First-principles data

According to vdW-DF2, anti-NiAs-type NbN (P = 1.5 GPa, initial structure type NiAs) has a volume of 11.6 Å³/atom. When NbN (P63/mmc) at ambient pressure is measured, the volume is 10.55 Å³/atom (diffraction). At the r²SCAN+D4 level, C8H6Cl4 [P-1] (remark: doubtful) shows a mean electron effective mass of 2.60 m_e. At the SevenNet-l3i5 (machine-learned potential) level, Cd6S2SeTe3 [P3m1] (ε_[0001] = +1%, uniaxial) shows a volume of 31.9 Å³/atom. At the rSCAN level, Sc2Cu6Ge [C2/m] (P = 9 GPa) shows a density of states within about 0.2 eV of the Fermi level of 0.471 states/eV per atom. According to HSE03, CdAl2O4 [Imma] (constrained to the CdFe2O4 lattice) has an elastic Debye temperature of 568.4 K. According to vdW-DF-C09, MgIrNiGa [F-43m] has an elastic constant C44 of 110.8 GPa and a Poisson's ratio (Hill average) of 0.367. According to SCAN, Pd6Cu2B [Fm-3m] (constrained to the Pd6Ag2B lattice) has a density of states within about 0.2 eV of the Fermi level of 0.496 states/eV per atom. At the PBEsol+D3(BJ) level, Ba2Zn2AsSbF2 [P4mm] shows a calculated band gap of 0.00 eV. At the PET-OMat-S (machine-learned potential) level, antifluorite Mg2Ge shows a bulk modulus of 51 GPa. In experiments on it, the bulk modulus is 54.6 GPa (single crystal, from measured single-crystal elastic constants). According to MACE-MPA-0 (machine-learned potential), Ta2WCo9 [R3m] has a shear modulus (Hill average) of 114.1 GPa, a Young's modulus (Hill average) of 295.9 GPa, an elastic constant C11 of 414.8 GPa, an elastic constant C12 of 174.2 GPa, an elastic constant C13 of 145.7 GPa and an elastic constant C33 of 422.4 GPa. At the PET-OMat-S (machine-learned potential) level, SbB3P3As [Cm] shows a lowest optical phonon at the zone centre (negative if imaginary) of 43.30 cm⁻¹. At the OFR2 level, TiMoNiSi3 [Amm2] shows a calculated band gap of 0.00 eV.